Computed values

AM05 predicts that Cr2Te3 (R-3) has a net magnetization of 0.0 μB per atom. Experiment gives Cr2Te3 (P-31c) a net moment of 0.8 μB/atom (from magnetisation measurements).